First-principles data

With DFT (LDA), we obtain for orthorhombic Sc$_2$InN$_3$ in Cmcm a calculated smallest direct gap of 0.784 eV.

With hybrid DFT (HSE06), we obtain for GeC in P42/mnm a calculated band gap of 3.03 eV.

Calculations on PbBi2TiO6 in R3 (on the lattice of PbBi2ZrO6) with MACE-MPA-0 (machine-learned potential) yield a lowest optical phonon at the zone centre (negative if imaginary) of 57.58 cm⁻¹.

Calculations on Re3Se4Te2 in P-3m1 with r²SCAN+rVV10 yield a magnetic moment of 0.47 μB per atom.

Calculations on monoclinic W$_2$VS$_5$Te in Cm with PBEsol+DMFT yield a largest lasting moment of a d shell in the paramagnet of 0.435 μB, a largest instantaneous moment of a d shell of 1.837 μB and a mass enhancement of the quasiparticles of 1.311.

Calculations on monoclinic HgMoO$_4$ in C2/c (ε$_{biax}$ = +2.4% in the (100) plane) with DFT (r2SCAN) (remark: doubtful: two programs disagree under PBEsol) yield a lattice constant a of 11.13 Å. As measured, HgMoO4 (C2/c) has a = 11.282, b = 6.055, c = 5.154 Å (structure determination, on the paper's own axes).

With r²SCAN+D4, we obtain for rhombohedral SrZnO$_2$ in R$\bar{3}$m a hole mass (harmonic mean over directions) of 1.374 m_e.

With DFT (r2SCAN), we obtain for hexagonal YOs in P6$_3$/mmc a resistivity times mean free path, ρλ (in the basal plane) of 45.90 10⁻¹⁶ Ω m² and a resistivity times mean free path, ρλ (along c) of 6.604 10⁻¹⁶ Ω m².